Simulation summary

monoclinic Hf2TiSe4S2 (C2/m) by HISS => computed energy band gap 1.16 eV
orthorhombic ordered Sc0.5Al0.5N (Pmmn), uniaxial [100] strain of -1.5% by AM05 => computed energy band gap 0.74 eV
orthorhombic TiO2 (Pmmn) by RS-DDH => computed energy band gap 4.95 eV [experiment: TiO2 (anatase, I41/amd): band gap = 3.2 eV (bulk)]
HfAlSi (Fdd2) by DFT-HSE06 => computed energy band gap 0.00 eV
orthorhombic Ba2Au2Sn (Immm), +3% equibiaxial strain in (100) by DFT-r2SCAN => computed energy band gap 0.00 eV
tetragonal Ba2GeO4 (I4/mmm), +2% strain along [001], no Poisson relaxation by HISS => computed energy band gap 5.16 eV
tetragonal TaCuZn2 (P4/mmm) by HISS => computed energy band gap 0.00 eV
trigonal GeSi5 (P3m1) by GFN1-xTB (tight binding) => computed energy band gap 0.47 eV
monoclinic SrCa5P3At3 (Cm), at 6 gigapascals by rev-vdW-DF2 => computed energy band gap 1.35 eV
monoclinic CaGaH5 (P21), +3% equibiaxial strain in (001) by BLYP+D3(BJ) => computed energy band gap 2.60 eV
tetragonal YNbO4 (I41/a), +1.5% uniaxial strain along [001], other dimensions held by DFT-HSE06 => computed energy band gap 5.48 eV [experiment: unstrained YNbO4 (C2/c): band gap = 4.4 eV (transmittance)]
LaPtSi3 (Fmm2) by HISS => computed energy band gap 0.00 eV